MnIrSn (F-43m): calculated and measured properties

Volume: calculated: DFT (PBE) 19.34 Å³/atom; vdW-DF-cx 18.7 Å³/atom; DFT (r2SCAN) 19.26 Å³/atom; HSEsol 19.06 Å³/atom; r²SCAN0 19.43 Å³/atom; r²SCANh 19.36 Å³/atom; PET-OMATPES (a learned potential that was trained on r²SCAN), at its own relaxed structure and not DFT's 19.46 Å³/atom; DFT (PBEsol) 18.53 Å³/atom; PBE0 19.56 Å³/atom; MS2 19.08 Å³/atom; B3LYP 20.31 Å³/atom; DFT-LDA 17.94 Å³/atom; vdW-DF3-opt2 18.92 Å³/atom; RPBE 19.86 Å³/atom | experiment: 19.69 Å³/atom (diffraction)
Lattice constant a: calculated: revPBE+D3 6.072 Å; PBE0 6.168 Å; revPBE 6.185 Å; RPBE 6.199 Å; DFT (PBEsol) 6.058 Å; AM05 6.052 Å; SCAN 6.099 Å; DFT (r2SCAN) 6.141 Å; MS2 6.118 Å; rev-vdW-DF2 6.109 Å; DFT (PBE) 6.145 Å; hybrid DFT (HSE06) 6.17 Å; r²SCAN+rVV10 6.113 Å; DFT-LDA 5.993 Å | experiment: 6.182 Å (diffraction)